DFT results

Ta2CB (P-6m2, hexagonal)
functional: AM05
density of states within about 0.2 eV of the Fermi level: 0.263 states/eV per atom
mean Fermi velocity: 5.909 10⁵ m/s

WRuIr2 (Amm2, orthorhombic)
functional: r2SCAN+SOC
density of states within about 0.2 eV of the Fermi level: 0.392 states/eV per atom

Ta3Mo5 (P4/mmm, tetragonal)
functional: r2SCAN
resistivity from phonons at 300 K (in the basal plane): 4.803 μΩ cm
resistivity from phonons at 300 K (along c): 6.633 μΩ cm
electron-phonon coupling constant λ: 0.225
electrons' mean free path at 300 K: 18.81 nm

MoVSe4 (P-6m2, hexagonal)
functional: LDA (VWN)
largest spin moment on one atom: 0.670 μB

In3Al3P5As (Cm, monoclinic), at the lattice parameters of In3Al3P5Sb
functional: HISS
calculated band gap: 2.5 eV

InGaAlAs3 (P3m1), -3% uniaxial strain along [0001]
functional: SCAN0
calculated band gap: 1.8 eV

Be2Hg4Se5Te (P3m1, trigonal)
functional: PBEsol
lowest optical phonon at the zone centre (negative if imaginary): 15.28 cm⁻¹

ordered Mg0.5Zn0.5O (Pmmn, orthorhombic), under biaxial strain of -1.5% in the (100) plane
functional: B1WC
calculated band gap: 4.0 eV
experiment: Mg0.5Zn0.5O (alloy, P63mc): band gap 4.5 eV (film)

Nb3B4 (Immm, orthorhombic)
functional: r2SCAN
lowest optical phonon at the zone centre (negative if imaginary): 197.3 cm⁻¹

WTaMo4 (Cmmm, orthorhombic)
functional: r2SCAN-L
density of states within about 0.2 eV of the Fermi level: 0.489 states/eV per atom

Hf4SiC2S (P-6m2)
functional: PBEsol
lowest optical phonon at the zone centre (negative if imaginary): 71.98 cm⁻¹
resistivity from phonons at 300 K (in the basal plane): 34.52 μΩ cm
resistivity from phonons at 300 K (along c): 56.26 μΩ cm
electron-phonon coupling constant λ: 0.653
electrons' mean free path at 300 K: 5.159 nm

Ba2Sb2S5 (P2_1/c, monoclinic)
functional: LDA
volume: 26 Å³/atom

NbNiCuAl (P-6m2, hexagonal)
functional: HSE06
density of states within about 0.2 eV of the Fermi level: 0.308 states/eV per atom

Mg3PtZn3Ge2 (P-62m)
functional: PET-OMAD-S (machine-learned potential)
remark: without LO-TO splitting
highest zone-center phonon: 233 cm-1

Heusler Co2MnGa (Fm-3m, cubic)
functional: r2SCAN+SOC
magnetic moment: 1.1 μB/atom
experiment: saturation moment per atom 1 μB (L21 full Heusler, single crystal, SQUID magnetometry)

Ti2HfBi (P4/mmm, tetragonal)
functional: MS-B86bl
volume: 20 Å³/atom

Fr4Na4Te3Se (I4mm)
functional: HSE06
calculated band gap: 2.4 eV

ordered Hf0.5Ti0.5Ni2 (F-43m, cubic)
functional: PBEsol
formation energy: -0.4 eV/atom

ilmenite-type NiTiO3, ε_[0001] = -1.5%, uniaxial
functional: HSE06
remark: not the ground state
calculated band gap: 4.1 eV

Sr4S3Se (Pm-3m)
functional: HSE06
calculated smallest direct gap: 3.362 eV

Co2FeAl (P4/mmm, tetragonal)
functional: HSE06
bulk modulus: 146 GPa

LaZn4Ag2 (I4/mmm, tetragonal)
functional: SCAN
calculated band gap: 0.0 eV

La6AsP2Sb3 (C2/m, monoclinic)
functional: HISS
volume: 32 Å³/atom

YRuCu (Imma), +2% biaxial strain in the (001) plane, other dimensions held
functional: HSE06
calculated band gap: 0.0 eV

TaNbNi (Ima2, orthorhombic)
functional: MS-PBEl
density of states within about 0.4 eV of the Fermi level: 0.953 states/eV per atom
energy of mixing from Ta2Ni and Nb2Ni in the I4/mcm structure: 0.060 meV/atom

Sn5ZnS3Se3 (R3, rhombohedral)
functional: TASK
calculated smallest direct gap: 1.350 eV

LaNiBi (F-43m, cubic), +1.2% [001]/[110] shear strain
functional: HSE06
mean distance to the nearest neighbour: 2.879 Å
shortest distance from Bi to its first shell of neighbours: 2.875 Å
longest distance from Bi to its first shell of neighbours: 2.917 Å

RuRh4Al5 (P4/mmm, tetragonal)
functional: SevenNet-0 (machine-learned potential)
formation energy: -1.0 eV/atom

ordered ScSi0.5Ge0.5 (Amm2, orthorhombic), +1.12% [010]/[001] shear strain
functional: OFR2
calculated band gap: 0.0 eV

ZnZrIrNi (F-43m, cubic), at the lattice parameters of MgZrIrNi
functional: rSCAN
remark: doubtful
spin polarisation near the Fermi level: -15.79 %
largest spin moment on one atom: 0.235 μB

TiTaCo2Si2 (Amm2, orthorhombic)
functional: PBEsol
density of states within about 0.2 eV of the Fermi level: 0.775 states/eV per atom

Zn5Tl2S8 (I-4m2, tetragonal)
functional: PBEsol
volume: 22 Å³/atom